Simulation summary

| Compound | Space group | System | lab value | Method | Remark | Result |
|---|---|---|---|---|---|---|
| BaAg₂Pd | Cmcm | - | - | PET-OMat-S (machine-learned potential) | - | lowest optical phonon at the zone centre (negative if imaginary) 43.35 cm⁻¹ |
| H₂GaCl₅ | P1 | - | - | rev-vdW-DF2 | - | mean electron mass 0.81 electron masses |
| Cu₂PtNiAl₄ | Imma | - | - | r2SCAN+rVV10 | - | volume 12.9 Å³ per atom |
| RhCo₃Ni₂Ga₆ | I4/mmm | -3% biaxial strain in the (110) plane | - | HSE06 | - | calculated band gap 0.00 eV |
| UO₃ | P2₁2₁2₁ | +5.4% shear strain between [100] and [010] | - | PBEsol | doubtful: two programs disagree under PBEsol | shear stress 5.667 GPa |
| B₄P₃As | P3m1 | - | - | PET-OMat-S (machine-learned potential) | - | elastic constant C44 124.5 GPa; Poisson's ratio (Hill average) 0.134; Vickers hardness (empirical estimate) 21.80 GPa; longitudinal speed of sound in a polycrystal 9.795 km/s; transverse speed of sound in a polycrystal 6.369 km/s; elastic Debye temperature 900.5 K |
| In3Sc2N5 | C2/m | +1% uniaxial strain along [001] | - | r2SCAN | - | longest distance from Sc to its first shell of neighbours 2.319 Å; mean transverse strain -0.200 % |
| GeI2 | P63mc | on the lattice of GeAt2 | unstrained GeI2 (P-3m1): band gap 2.59 eV (optical measurement) | HSE06 | - | calculated band gap 2.63 eV |
| C₁₄H₁₈Br₂N₂Pd | P1̄ | at 6 GPa | - | r2SCAN+D3(BJ) | doubtful | hole mass (harmonic mean over directions) 3.794 m_e |
| Ge₂STe | R3m | +1.5% biaxial strain in the (0001) plane | - | optB88-vdW | - | volume 26.0 Å³ per atom |
| AgBC₄N₄ | P4̄3m | - | - | PBEsol | - | onset of strong absorption (10 per μm) 4.181 eV; reflectance at 589 nm 8.017 %; refractive index at 589 nm 1.790; extinction coefficient at 589 nm 0.000; refractive index at 193 nm 2.068; extinction coefficient at 193 nm 0.127 |
| FeZn₂ | I4/mmm | spins up-up-down | - | PBEsol | - | density of states within about 0.4 eV of the Fermi level 0.676 states/eV per atom; spin polarisation near the Fermi level -12.05 %; largest spin moment on one atom 2.274 μB; energy relative to the parallel start 186.5 meV per Fe atom |
| MgLi₂SiS₂Se₂ | Fmm2 | - | - | PBEsol | - | density 2.778 g/cm³; mean distance to the nearest neighbour 2.292 Å |
| AgH₂OCl | Pmma | +1% biaxial strain in the (001) plane | - | r2SCAN | - | volume 13.9 Å³ per atom |
| Mg3La3Pt2Ni | P-62m | - | - | PBEsol | - | energy of formation -0.66 eV per atom |
| AlSI | P2₁/m | - | - | rev-vdW-DF2 | - | bulk modulus 15 GPa |
| Pt7Ni5 | Pmm2 | +2% biaxial strain in the (010) plane, other dimensions held | - | HSE06 | - | density of states within about 0.4 eV of the Fermi level 0.364 states/eV per atom; spin polarisation near the Fermi level -12.18 %; largest spin moment on one atom 1.363 μB |
| Co₃NiAl₆ | Amm2 | on the lattice of Ru3NiAl6 | - | r2SCAN | - | net moment 0.30 μB per atom |
| CuBeSe2 | I-42d | - | - | PBEsol+DMFT | - | largest lasting moment of a d shell in the paramagnet 0.035 μB; largest instantaneous moment of a d shell 0.453 μB; mass enhancement of the quasiparticles 1.018 |
| In₂GaAlP₄ | R3m | +1.6% biaxial strain in the (0001) plane, other dimensions held | - | r2SCAN | - | mean electron mass 0.13 electron masses |
| NiS₂ | P6₃mc | -1.2% uniaxial strain along [11-20] | - | LDA | - | density of states within about 0.2 eV of the Fermi level 0.372 states/eV per atom |
| CaAl₂As₂ | R3̄m | - | - | CAM-B3LYP | - | calculated band gap 3.42 eV |
| PbNi₂F₆ | P3̄1m | - | - | MS-PBEl | - | net moment 0.44 μB per atom |
| LaNbO₄ | I4₁/amd | on the lattice of LuNbO4 | - | PBEsol | - | elastic constant C11 350.9 GPa; elastic constant C12 140.7 GPa; elastic constant C13 162.2 GPa; elastic constant C33 404.9 GPa; elastic constant C44 -0.25 GPa |